Computed values

LDA predicts that AlB2Ni2 in Cmmm (remark: doubtful: it includes the strain energy of another functional's geometry) has a formation energy of -0.27 eV/atom.
PET-OMAD-S (machine-learned potential) predicts that Nb4Zn3 in P6/mmm (lattice parameters set to Nb4Al3 values) has a shear modulus (Hill average) of 73.99 GPa, a Young's modulus (Hill average) of 186.6 GPa, an elastic constant C11 of 212.7 GPa, an elastic constant C12 of 89.92 GPa, an elastic constant C13 of 71.65 GPa and an elastic constant C33 of 282.3 GPa.
r²SCAN predicts that Ag2GeMgSe4 in Fmm2 has a lattice constant a of 8.230 Å, a lattice constant b of 8.230 Å, a lattice constant c of 12.21 Å, a density of 5.049 g/cm³ and a mean distance to the nearest neighbour of 2.475 Å.
PET-OMat-S+D3(BJ) (machine-learned potential) predicts that As2CsKSn2 in P3m1 has a bulk modulus of 27 GPa.
HISS predicts that Mn6STe5 in R3 has a calculated smallest direct gap of 2.017 eV and a largest spin moment on one atom of 4.620 μB.
GGA-PBEsol predicts that Al2As3Ga2Sb in R3m has a volume of 24.4 Å³/atom.
r2SCAN+rVV10 predicts that K2TiN2 in P-3m1 (+2.4% biaxial strain in the (0001) plane) has a volume of 18.9 Å³/atom.
LDA gives AsCa4ClSe2 in I4/mmm a shear modulus (Hill average) of 33.99 GPa, a Young's modulus (Hill average) of 84.02 GPa, an elastic constant C11 of 132.7 GPa, an elastic constant C12 of 17.93 GPa and an elastic constant C13 of 18.63 GPa.
PET-OMAD-S (machine-learned potential) gives Hf3Ir5 in Pbam a volume of 16.1 Å³/atom.
TM gives Mn7Sn in Fm-3m a net magnetic moment of 3.09 μB/atom.
GGA-PBEsol gives CaCuRuSi2 in I-4m2 (ε_biax = -1.5% in the (001) plane) a density of states within about 0.2 eV of the Fermi level of 0.541 states/eV per atom and a mean in-plane stress, positive in tension of -2.344 GPa.
r²SCAN predicts that CrO12W3 in Cm has a shortest distance from W to its first shell of neighbours of 1.755 Å and a longest distance from W to its first shell of neighbours of 2.182 Å.
MVS predicts that GeKO in I4/mmm has a density of states within about 0.2 eV of the Fermi level of 0.300 states/eV per atom.
r²SCAN gives C6H2Cl2O4 in P2_1/c a calculated smallest direct gap of 1.161 eV.
HSE predicts that Be4S5Zn in I-4m2 has a density of 2.840 g/cm³, a mean distance to the nearest neighbour of 2.132 Å, a lattice constant a of 3.496 Å, a lattice constant c of 25.05 Å and a mean distance from the S site to its 4 nearest neighbours of 2.152 Å.
GGA-PBEsol gives HfLu2O6Sr in R-3 (lattice parameters set to SrLa2HfO6 values) an elastic Debye temperature of 360.4 K.
r²SCAN gives Ni4Si in P4/nmm (on the lattice of Pt4Si) a density of states within about 0.2 eV of the Fermi level of 1.061 states/eV per atom, a spin polarisation near the Fermi level of -62.09 % and a largest spin moment on one atom of 0.932 μB.
HSE predicts that elpasolite Cl6Cs2NaSc (ε_biax = -1% in the (001) plane) has a calculated band gap of 5.55 eV.
HSE predicts that O6PbSnTi2 in Amm2 (uniaxially strained by -1.5% along [100], zero transverse strain) has a calculated band gap of 2.57 eV.
rVV10 predicts that C4H10N2S4 in P2_1/c (strained +1.5% in shear between [010] and [001]) has an energy relative to the unstrained cell of 0.151 meV/atom and a shear stress of 0.265 GPa.
PET-OMAD-S (machine-learned potential) gives Ca3SSe2 in Pm a lowest optical phonon at the zone centre (negative if imaginary) of 25.49 cm⁻¹.
GW (G0W0 from r2SCAN) gives stannite Cu2SiTe4Zn in I-42m (ε_biax = +3% in the (110) plane) a calculated smallest direct gap of 0.728 eV. In experiments on unstrained Cu2SiTe4Zn (stannite, I-42m), the band gap is 1.47 eV (300 K, direct).
GGA-PBEsol predicts that BaPdS2 in Cmcm (ε_biax = -2% in the (001) plane) has a volume of 24.0 Å³/atom.
r²SCAN gives AgScSrTe3 in Cmcm a hole mass (harmonic mean over directions) of 0.306 m_e, a shear modulus (Hill average) of 16.31 GPa, a Young's modulus (Hill average) of 43.25 GPa, an energy relative to the P21/m structure of 34.14 meV/atom and a Poisson's ratio (Hill average) of 0.326.
GGA-PBEsol gives Mo5Ta2 in C2/m a lowest optical phonon at the zone centre (negative if imaginary) of 111.5 cm⁻¹.
r²SCAN predicts that CaPbSnSrTe4 in P2/m (+2% strain applied along the [010] axis) has a mean electron effective mass of 0.22 m_e.
HSE gives IrNi2PtW2 in P4mm (remark: doubtful) a density of states within about 0.2 eV of the Fermi level of 0.578 states/eV per atom.
GGA-PBEsol predicts that cubic perovskite NbO3Sr (ε_biax = +0.8% in the (111) plane) has a volume of 13.1 Å³/atom. When unstrained NbO3Sr (Pnma) is measured, the volume is 13.07 Å³/atom (diffraction).
MACE-MPA-0 (machine-learned potential) gives B2Cr3 in P4/mbm a lowest optical phonon at the zone centre (negative if imaginary) of 178.1 cm⁻¹.
PBEsol+U gives SrV2MoO8 in C2/m (-2.25% biaxial strain in the (010) plane) a net magnetic moment of 0.17 μB/atom.
r²SCAN predicts that Br3CsGe in P4/mmm has a refractive index at 193 nm of 1.599 and an extinction coefficient at 193 nm of 0.455.
r²SCAN predicts that Mn4PbSi3Sr2 in Amm2 (lattice parameters set to Sr2Mn4Si3Ge values) has a net magnetic moment of 0.86 μB/atom.